DFT results

According to r2SCAN, the rubidium hexabromotellurate(101) surface (space group I4/m, tetragonal) (thickness t = 6.2 Å) has an ionization potential of 6.32 eV. According to PBEsol, a neutral Ti vacancy in TiMn2Al (space group P4/mmm) (32-atom cell) (remark: doubtful) has a density of states within about 0.4 eV of the Fermi level of 0.768 states/eV per atom, a spin polarisation near the Fermi level of -47.14 %, a net spin moment of the cell of 25.26 μB and a largest spin moment on one atom of 2.173 μB. At the r2SCAN level, the IrMg₃Pt₂Y₃(101̄0) surface (space group P6̄2m, hexagonal) (thickness t = 12.6 Å) shows a density of states within about 0.2 eV of the Fermi level of 0.622 states/eV per atom. At the PBEsol level, Bi substituting for Co in TiCoSi (space group P-62m) (1 in 9) shows a density of states within about 0.4 eV of the Fermi level of 0.705 states/eV per atom. According to r²SCAN+SOC, a neutral Mo antisite on the Hf site (9-fold site) in Hf₂MoSi₂Ta (space group Pmc2₁, orthorhombic) (24-atom simulation cell) has a density of states within about 0.4 eV of the Fermi level of 0.347 states/eV per atom. According to r2SCAN, a Bi substitutional on Se in fischesserite Ag₃AuSe₂ (1 of 8 replaced) has a lattice constant a of 10.09 Å, a mean distance from the doped site to its 7 nearest neighbours of 2.914 Å and a change in volume per atom of 1.645 %. According to HSE06, Au substituting for Ir (site 1 of 3) in La2Ir4NiGe3 (space group P-4m2) (1 in 12) has a substitution energy of 1.46 eV. At the SevenNet-l3i5 (machine-learned potential) level, TiAg4 (space group I4/m) shows a lowest optical phonon at the zone centre (negative if imaginary) of 96.75 cm⁻¹. At the HSE06 level, a neutral Ga vacancy (site 6 of 7) in Ga7P6Sb (space group R3m) (42-atom cell) shows a computed widest gap near the Fermi level of 0.631 eV and a computed gap between filled and empty levels of 0.000 eV. According to PBEsol, Al₅As₄N (space group Cm, monoclinic) has a lowest optical phonon at the zone centre (negative if imaginary) of 77.90 cm⁻¹. At the OFR2 level, Au₂Nb₅Zr (space group P4̄m2, tetragonal) shows a volume of 17.9 Å³/atom. As measured, AlCu2GaTe4 (alloy, I-42d) has a band gap of 1.65 eV (film, optical absorption). At the mBEEF level, a Mn substitutional on Cu in AlCu₂GaTe₄ (space group I4̄2m, tetragonal) (1 of 8 replaced) (remark: doubtful: the moment doesn't fit the electron count, so bands are partly filled on this k-mesh) shows a computed widest gap near the Fermi level of 0.406 eV and a computed gap between filled and empty levels of 0.000 eV. At the r²SCAN+rVV10 level, the IrNiSi(110) surface (space group F4̄3m, cubic) (thickness t = 15.4 Å) shows a work function of 5.12 eV. According to LDA, a Pd substitutional on Fe (12-fold site) in Al₈Fe₅ (space group I4̄3m, cubic) (1 of 10 replaced) has a density of states within about 0.4 eV of the Fermi level of 0.575 states/eV per atom, a spin polarisation near the Fermi level of -46.01 %, a net spin moment of the cell of 12.17 μB and a largest spin moment on one atom of 1.734 μB. According to r²SCAN+D3(BJ), Se₅Te₃Ti₂Zr₂ (space group P1, triclinic) has a density of states within about 0.4 eV of the Fermi level of 0.338 states/eV per atom. According to HSE06, the B27 titanium monosilicide(110) surface (thickness t = 9.5 Å) (remark: doubtful: it includes the strain energy of another functional's geometry) has a surface energy of 1.97 J/m2. At the r²SCAN+rVV10 level, a Pb substitutional on In (next to 1 As and 3 Sb) in AsGa₂In₃Sb₄ (space group P1, triclinic) (1 of 9 replaced) shows a computed gap between filled and empty levels of 0.000 eV. According to HSE06, a Co substitutional on Si in AlBaSi₂Zn (space group I4̄m2, tetragonal) (x_Co = 25%) has a density of states within about 0.4 eV of the Fermi level of 0.304 states/eV per atom. According to PBEsol, Sn substituting for Ga (site 2 of 3) in Ba2Pt3PdGa4 (space group C222) (1 in 12) has a substitution energy of 0.06 eV. According to SOGGA11, an Au substitutional on Ag (next to 8 Ag, 2 In and 2 Sb) in Ag₆InSb (space group P4/mmm, tetragonal) (1 of 24 replaced) has a density of states within about 0.4 eV of the Fermi level of 0.271 states/eV per atom. At the PBEsol level, the Na₂PdSe₂(100) surface (space group Cmc2₁, orthorhombic) (thickness t = 7.4 Å) shows a computed smallest direct gap of 0.372 eV. In experiments on MoC (NaCl type, Fm-3m), the band gap is 0 eV (a metal, no gap). At the OFR2 level, gamma-molybdenum monocarbide (space group P6̄m2, hexagonal) shows a computed band gap of 0.00 eV. At the r2SCAN level, the CoPd₂Pt₂(110) surface (space group I4/mmm, tetragonal) (thickness t = 3.8 Å) shows a magnetic moment of 0.75 μB/atom. According to MS-PBEl, AsSc₃Te₃ (space group P2₁/m, monoclinic) has a density of states within about 0.4 eV of the Fermi level of 0.171 states/eV per atom. At the HSE06+D3(BJ) level, Ga₃In₃STe₅ (space group Cm, monoclinic) shows a computed band gap of 1.30 eV. According to r²SCAN+rVV10, a Cr substitutional on Ga in zincblende gallium(III) nitride (x_Cr = 12.5%) has a net spin moment of the cell of 3 μB and a largest spin moment on one atom of 2.491 μB. At the r2SCAN level, Cu substituting for Au in LaYAuZn (space group F-43m) (1 in 8) shows a density of states within about 0.4 eV of the Fermi level of 0.801 states/eV per atom. According to r2SCAN, Cu₅IrNi (space group Cm, monoclinic) has a volume of 11.8 Å³/atom. At the HSE06 level, the Ru₂Ta₃W(001) surface (space group Imma, orthorhombic) (thickness t = 6.7 Å) shows a work function of 4.81 eV. At the LDA level, the In₅Se(010) surface (space group Cm, monoclinic) (thickness t = 5.8 Å) shows a work function of 4.10 eV. According to PBEsol+DMFT, a neutral vacant Hf site in CrHfN₃Ti (space group P3m1, trigonal) (24-atom simulation cell) (remark: not the ground state) has a largest lasting moment of a d shell in the paramagnet of 2.645 μB and a largest instantaneous moment of a d shell of 2.932 μB. At the rev-vdW-DF2 level, S₃SeW₂ (space group P2/m, monoclinic) shows a shear modulus (Hill average) of 41.29 GPa, a Young's modulus (Hill average) of 99.73 GPa and a Poisson's ratio (Hill average) of 0.208.